At the DFT (r2SCAN) level, tetragonal CsCuF<sub>3</sub> [#140] shows a C33 of 135.6 GPa, a C44 of 25.68 GPa, a VRH Poisson's ratio of 0.277, a longitudinal wave speed c<sub>L</sub> in a polycrystal of 3.454 km s⁻¹, a speed of sound (shear waves, polycrystal) of 1.920 km s⁻¹ and a Debye temperature derived from elastic moduli of 250.4 K.
At the DFT (r2SCAN) level, substitutional yttrium on the scandium site (YSc) (site 1 of 4) in tetragonal Sc<sub>9</sub>ZrIn<sub>2</sub> [#123] (1 out of 18) shows a mean density of states in a window of roughly ±0.4 eV centred on E<sub>F</sub> of 1.304 states/eV per atom.
According to M06-SX, substitutional aluminum on the nitrogen site (AlN) in orthorhombic CN [#58] (1 out of 16) has a computed largest energy gap near the Fermi level of 4.397 eV and a computed HOMO-LUMO gap of 4.397 eV.
At the PET-MAD-S 1.6 (machine-learned potential) level, substitutional chlorine on the selenium site (ClSe) in rhombohedral La<sub>2</sub>RhSe [#166] (1 out of 7) shows a ΔE<sub>sub</sub> of 0.20 eV.
At the r2SCAN+SOC level, tetragonal W<sub>4</sub>Pt<sub>5</sub>Cu(101) [#123] (10.8 Å thick) shows a mean density of states in a window of roughly ±0.2 eV centred on E<sub>F</sub> of 0.670 states/eV per atom.
At the PET-OMat-S (machine-learned potential) level, tetragonal HfMoO<sub>4</sub>(110) [#141] (7.0 Å thick) shows a specific surface energy of 1.37 J m-2.
According to rVV10, InHS [P-1] has a lattice parameter a of 3.939 angstrom, a lattice parameter b of 3.941 angstrom and a c of 10.07 angstrom.
At the hybrid DFT (HSE06) level, substitutional platinum on the rhodium site (PtRh) in rhombohedral Mg<sub>2</sub>RhBiO<sub>6</sub> [#146] (1 out of 4) (remark: doubtful: it includes the strain energy of another functional's geometry) shows a ΔE<sub>sub</sub> of 1.79 eV.
According to r2SCAN+D3(BJ), a sheet of RhTeBr [C2/m] (3 layers) has an energy of cleavage of 0.36 J m-2.
According to PET-OMAD-S (machine-learned potential), Si substituting for P in Ag5PO4Se [P4/nmm] (1 in 4) has a ΔE<sub>sub</sub> of -0.18 eV.
According to DFT-PBEsol, a neutral vacancy on the oxygen sublattice (VO) (site 1 of 3) in monoclinic dinickel diphosphate [#12] (33-atom cell, chemical potentials of the pure elements) (remark: not the ground state) has a defect formation enthalpy ΔH<sub>f</sub> of 3.36 eV.
According to DFT-PBEsol, a neutral H interstitial in Mo3Ni2N [P4132] (24-atom cell, from the pure elements) has a defect formation enthalpy ΔH<sub>f</sub> of 0.04 eV.
According to MS-B86bl, a neutral N interstitial in Hf2AgZn2 [P4/mbm] (30-atom cell, from the pure elements) (remark: doubtful: it includes the strain energy of another functional's geometry) has a defect formation enthalpy ΔH<sub>f</sub> of -1.59 eV.
At the hybrid DFT (HSE06) level, V3GaC [Cmcm] shows a mean density of states in a window of roughly ±0.4 eV centred on E<sub>F</sub> of 0.418 states/eV per atom.
At the DFT-PBEsol level, orthorhombic MoRh<sub>2</sub>Ni [#38] shows a mean atomic volume of 13.1 Å3/atom.
According to DFT (r2SCAN), InAl3As2Sb2 [Cm] has a m<sub>e</sub>* of 0.17 mₑ.
According to MACE-MPA-0 (machine-learned potential), monoclinic ordered Hf<sub>0.125</sub>Ti<sub>0.875</sub>N [#12] has an incompressibility of 250 GPa.
At the DFT (r2SCAN) level, the (10-10) surface of Pb3Sn3S2Se4 [P-3m1] (7.3 Å film) shows an electron affinity χ of 4.13 eV.
At the SevenNet-0+D3(BJ) (machine-learned potential) level, a two-dimensional structure of rhombohedral LaH<sub>2</sub>I [#166] (thickness of 2 layers) shows an energy of cleavage of 0.24 J m-2.
According to PET-OMat-S (machine-learned potential), monoclinic Ti<sub>2</sub>Ru<sub>5</sub>Al<sub>3</sub> [#10] has a lowest optical-branch frequency at the BZ center (negative for an imaginary mode) of 131.0 1/cm.
According to DFT (r2SCAN), substitutional calcium on the strontium site (CaSr) in orthorhombic SrMgInAl<sub>2</sub> [#44] (1 out of 9) has a mean density of states in a window of roughly ±0.4 eV centred on E<sub>F</sub> of 0.265 states/eV per atom.
At the DFT-PBEsol level, Cs2RbKCd4P4 [C2/m] shows a mean atomic volume of 30.0 Å3/atom.
At the PET-OMat-S (machine-learned potential) level, trigonal Sr<sub>2</sub>MgS<sub>3</sub> [#164] shows a Hill shear modulus of 29.47 GPa, a VRH Young's modulus of 74.87 GPa, a C11 of 86.69 GPa, a C12 of 39.14 GPa, a C13 of 34.82 GPa and a C33 of 97.90 GPa.
According to DFT-PBEsol, substitutional chlorine on the sulfur site (ClS) in tetragonal Mo<sub>4</sub>GaTe<sub>4</sub>S<sub>4</sub> [#119] (1 out of 8) (remark: doubtful: the cells may differ in a second way, such as a distortion that only some of them made, so their differences needn't come from the stated change) has a mean density of states in a window of roughly ±0.4 eV centred on E<sub>F</sub> of 0.445 states/eV per atom.
At the HISS level, a two-dimensional structure of monoclinic HfVS<sub>2</sub>Se<sub>2</sub> [#12] (1-layer) shows a workfunction of 6.84 eV.
According to EAM (force field), orthorhombic TaW<sub>3</sub>Mo<sub>4</sub>(010) [#71] (4.5 Å thick) has a specific surface energy of 2.31 J m-2.
At the EV93 level, monoclinic ordered Hf<sub>0.2</sub>Ti<sub>0.8</sub>C [#12] shows a mean density of states in a window of roughly ±0.4 eV centred on E<sub>F</sub> of 0.152 states/eV per atom.
At the DFT (r2SCAN) level, B_C (site 1 of 2) in orthorhombic LaNaC2O6 [Pmc21, #26] (1 of 8 replaced) shows a largest single-site spin moment (m<sub>max</sub>) of 0.071 Bohr magnetons.
According to BEEF-vdW, tetragonal MgAu<sub>2</sub>Bi(110) [#123] (9.7 Å thick) (remark: doubtful: it includes the strain energy of another functional's geometry) has a specific surface energy of 0.57 J m-2.
According to hybrid DFT (HSE06), substitutional germanium on the aluminum site (GeAl) (site 4 of 4) in trigonal InAl<sub>2</sub>P<sub>3</sub> [#156] (1 out of 16) has a computed HOMO-LUMO gap of 0.000 eV.
Experimentally, Pt (Fm-3m) has a volume of 15.08 Å³/atom (diffraction). According to DFT (r2SCAN), platinum has a mean atomic volume of 15.3 Å3/atom.
At the AM05 level, substitutional zinc on the copper site (ZnCu) in trigonal Rh<sub>2</sub>Cu [#164] (1 out of 9) shows a mean density of states in a window of roughly ±0.4 eV centred on E<sub>F</sub> of 1.199 states/eV per atom.